How well do first-principles methods describe Cs6Dy21S34Cl (C2/m)?

### Volume
| source | value | notes |
|---|---|---|
| r2SCAN+rVV10 | 27.3 Å³/atom | calculated |
| measured | 27.45 Å³/atom | 293 K, diffraction |